DFT results

(010) BeZn₂S₂Se surface (space group Imm2, no. 44), 11.1 Å thick film by r²SCAN → calculated E_g (direct) 3.184 eV
K2NiF4-type caesium tetrachlorocadmate by PBE → lattice parameter along the a axis 5.368 Å, c-axis length 17.08 Å, ρ 3.509 g/cm^3, mean nearest-neighbour (NN) spacing 2.891 Å, minimum interatomic distance 2.611 Å; vs experiment: a = 5.26, c = 16.88 Å (diffraction)
ZrTi2 (space group P6/mmm), (10-10) surface, 4.0 Å film by PBEsol → vacuum work function 3.6 eV
(010) NbVO₅ surface (space group Cm, no. 8), 9.3 Å thick film by PBEsol → calculated energy gap 1.7 eV
demicheleite-(I) (bismuth sulfide iodide) by r²SCAN → calculated E_g (direct) 2.190 eV; vs experiment: smallest direct gap 1.63 eV (room-temperature photoluminescence peak)
MgSc4In2HfO12 (space group C2) by PBE (remark: doubtful) → hole effective mass m_h* harmonically averaged over directions 2.671 m_0
YHfC4 (space group Pmmm) by PBEsol → formation energy from the elements 0.2 eV/atom
zinc(II) selenide (space group I-4m2, no. 119), neutral Znᵢ defect, (001) biaxial strain ε = +1.2%, 32-atom cell, Se-rich limit by PBEsol → formation energy E_f 4.0 eV
NbPS (space group Immm, no. 71) by MACE-MPA-0 (machine-learned potential) → average volume per atom 16 A^3/atom; vs experiment: volume 16.08 Å³/atom (diffraction)
Li₂FeTe₂ (space group P-4m2, no. 115) by revPBE (remark: not the ground state; doubtful) → D(E) averaged from about 0.4 eV below to about 0.4 eV above E_F 0.635 states/eV per atom, electron spin polarization in an energy window around E_F -84.03 %
BiInSb₄Te₉ (space group Cm, no. 8), 2D sheet, layer number N = 1 by PBEsol+D3(BJ) (remark: doubtful) → ionization energy 4.9 eV
(100) ThAgPO surface (space group P4/nmm, no. 129), 7.9 Å thick film by r²SCAN → ionization energy 3.3 eV
Mg₃CdZn₂O₆ (space group P3m1, no. 156) by PBE+D3(BJ) (remark: doubtful: it includes the strain energy of another functional's geometry) → mixing energy relative to Mg₂ZnO₃ and Cd₂ZnO₃ in the P-3m1 structure 19.11 meV/atom
(010) SnSiO₄ surface (space group Cmmm, no. 65), 6.5 Å thick film by HSE06@PBE → ionization energy 8.9 eV
Ag3Zn, (111) film, about 9 Å thick by WC → vacuum work function 4.7 eV
6H-carborundum, N_C defect (site 3 of 3), substituted fraction x = 1/24 by LDA (remark: doubtful) → net spin magnetisation per cell 0.000 μB, largest single-site spin moment (m_max) 0.000 μB